Calculated properties

DFT-PBEsol run on HfTiZr₂O₈ in P4̄2m, uniaxial strain ∥ [001]: +3% finished: volume = 10.9 Å³/atom
PET-MAD-S 1.6 (machine-learned potential) run on Ti4C3N in Pm-3m, +1.5% uniaxial strain along [001] finished: volume = 10.1 Å³/atom
DFT (LDA) run on AlTaO₄ (aluminum tantalate) in P4̄m2 finished: volume = 9.5 Å³/atom; vs expt.: AlTaO4 (C2/m): volume 11.73 Å³/atom (diffraction)
DFT-PBEsol run on Ti₂MoPtSi₄ in Pm, under 16 GPa finished: volume = 13.3 Å³/atom
MACE-MPA-0 (machine-learned potential) run on Ta₂CrC₃ in Immm, biaxial ε∥ = +2%, (001) plane finished: volume = 10.6 Å³/atom
DFT-PBE run on CdHgSeTe in P3m1 finished: volume = 33.3 Å³/atom
PBE+U run on Li2MgCrF7 in Ima2 finished: volume = 12.2 Å³/atom
DFT-PBE run on ZrTaCSi in R3m, at 3 GPa finished: volume = 14.9 Å³/atom